Computed values

We ran GGA-PBEsol on NaMnO2 (P2/c) (-2.4% biaxial strain in the (010) plane, other dimensions held) and found that its computed bandgap energy is 1.2 eV.
We ran r²SCAN on CaZn3O4 (Amm2) and found that its computed bandgap energy is 1.6 eV.
When Ge5S3Te2 (I4/mmm) is calculated with RPBE, the computed bandgap energy is 0.0 eV.
When AsAlO3 (R3m) (at 1.5 gigapascals) is calculated with GW (G₀W₀@PBE), the computed bandgap energy is 5.5 eV.
In the lab, LiTaO3 (R3c) shows a band gap of 4.7 eV. We ran HSE06@PBE on ferroelectric lithium tantalate and found that its computed bandgap energy is 5.6 eV.
We ran mBJ on zinc orthostannate (Pbam) and found that its computed bandgap energy is 2.9 eV.
When YSc2In2N5 (R-3m) is calculated with optB88-vdW, the computed bandgap energy is 1.4 eV.
We ran r²SCAN on KCaHfNbO6 (F-43m) and found that its computed bandgap energy is 3.0 eV.
We ran GGA-PBEsol on InGa3Al4N8 (Cm) (+1% axial strain in the [001] direction) and found that its computed bandgap energy is 2.0 eV.
We ran r²SCAN on SrGeS3 (R32) and found that its computed bandgap energy is 0.2 eV.
Experimentally, MgGeO3 (Pbca) at ambient pressure has an optical gap of 5.68 eV (polycrystal, 295 K, diffuse reflectance). When magnesium metagermanate ilmenite (at 6 gigapascals) is calculated with GGA-PBE, the computed bandgap energy is 4.3 eV.
When an ultrathin sheet of SnGeS2Se2 is calculated with HSE, the computed bandgap energy is 1.1 eV.
When Y3AlO6 (R3) (-3.6% axial strain in the [11-20] direction) is calculated with HSE06@PBE, the computed bandgap energy is 6.5 eV.
We ran rSCAN on BGaAl2Sb4 (Cm) and found that its computed bandgap energy is 0.3 eV.
When an ultrathin sheet of WSSe (+0.8% in-plane biaxial strain) is calculated with DFT-LDA, the computed bandgap energy is 1.5 eV.
When HgInGaTe4 (Aem2) is calculated with PBE0@PBE, the computed bandgap energy is 1.6 eV.
We ran B3LYP+D3(BJ) on Zr3HfO8 (P4/mmm) (at 4.5 gigapascals) and found that its computed bandgap energy is 5.5 eV.
When Mo3WS8 (Imm2) is calculated with r2SCAN+D3(BJ), the computed bandgap energy is 1.0 eV.
When Hf3MoSi4 (Pm) is calculated with SCAN, the computed bandgap energy is 0.0 eV.
In the lab, unstrained LiBiO3 (Pccn) shows a band gap of 1.63 eV. We ran DFT-LDA on lithium bismuthate (R-3c) (same cell size and shape as LiNbO3) and found that its computed bandgap energy is 1.1 eV.
We ran HSE06@PBE on Ga4Al2P5Sb (Cm) and found that its computed bandgap energy is 1.3 eV.
Measurements on MoSSe (P3m1) find a band gap of 1.96 eV (film, 1 layer, 13 K, scanning tunnelling spectroscopy). When MoSSe (P-6m2) (P-6m2 ordered phase, 30% dissimilar pairs) is calculated with GLLB-SC, the computed bandgap energy is 0.9 eV.
When HZO (I41/a) is calculated with mBJ, the computed bandgap energy is 5.4 eV.
In the lab, Rb2TeCl6 (Fm-3m) shows an optical gap of 2.38 eV (300 K, diffuse reflectance). We ran PBE0@PBE on vacancy-ordered double perovskite Rb2TeCl6 (Fm-3m) and found that its computed bandgap energy is 4.1 eV.
When Ca2AuGaO4 (P4/mmm) is calculated with PW91, the computed bandgap energy is 0.0 eV.
Experimentally, PdIn (B2, Pm-3m) at ambient pressure has a band gap of 0 eV (a metal, no gap). We ran rSCAN on CsCl-type PdIn (at 10 gigapascals) and found that its computed bandgap energy is 0.0 eV.
As measured, Ga3AlN4 (alloy, P63mc) has a band gap of 3.95 eV (film, 106 nm, 300 K, spectroscopic ellipsometry). We ran GGA-PBEsol on Ga3AlN4 (Cm) (uniaxial [001] strain of +3%, laterally clamped) and found that its computed bandgap energy is 2.1 eV.
We ran HSE on Mo2SeTe3 (P3m1) and found that its computed bandgap energy is 1.1 eV.
When BiGe2SbTe5 (P3m1) is calculated with HSE, the computed bandgap energy is 0.7 eV.
When Ge2BiInS5 (P3m1) is calculated with HSE, the computed bandgap energy is 0.3 eV.
We ran GGA-PBEsol on Ca6As2Cl3Br3 (Pmmm) (-1.5% isotropic strain within the (001) plane) and found that its computed bandgap energy is 1.5 eV.
When AuGaSSe (Pmm2) is calculated with DFT-LDA, the computed bandgap energy is 0.0 eV.